Calculated properties

Formula & Symmetry & System & experiment & Functional & Theoretical E_gap [eV] \\
\hline
orthorhombic Al2Ru & Fddd & +3.6% uniaxial strain along [010] & unstrained Al2Ru (Fddd): band gap 0.3 eV (polycrystal, 95% dense, Arrhenius fit of resistivity above 500 K) & sX-LDA & 0.21 \\
cubic Ni2Si & Fm-3m & - & Ni2Si (Pnma): band gap 0 eV (metallic, no gap) & DFT-HSE06 & 0.00 \\